DFT results

| formula | space group | case | functional | remark | result | measured |
|---|---|---|---|---|---|---|
| potassium hexafluoroarsenate | R-3m | (11-20) surface plane, 3.7 Å film | HISS | - | electron affinity 2.21 eV | - |
| MgTm | Pm-3m | - | DFT-PBEsol | - | volume 27.6 Å^3/atom | volume 25.47 Å³/atom (diffraction) |
| intermetallic NiAgBi2 | P-3m1 | (11-20) surface plane, 12.9 Å film | DFT (LDA) | doubtful | mean density of states in a window of roughly ±0.2 eV centred on EF 0.458 states/eV per atom | - |
| zirconium ruthenium silicide (ZrRuSi) | Cc | neutral zirconium-site vacancy (V(Zr)) (9-fold site), 36-atom cell, from the pure elements | vdW-DF3-opt1 | doubtful: it includes the strain energy of another functional's geometry | formation enthalpy 3.97 eV | - |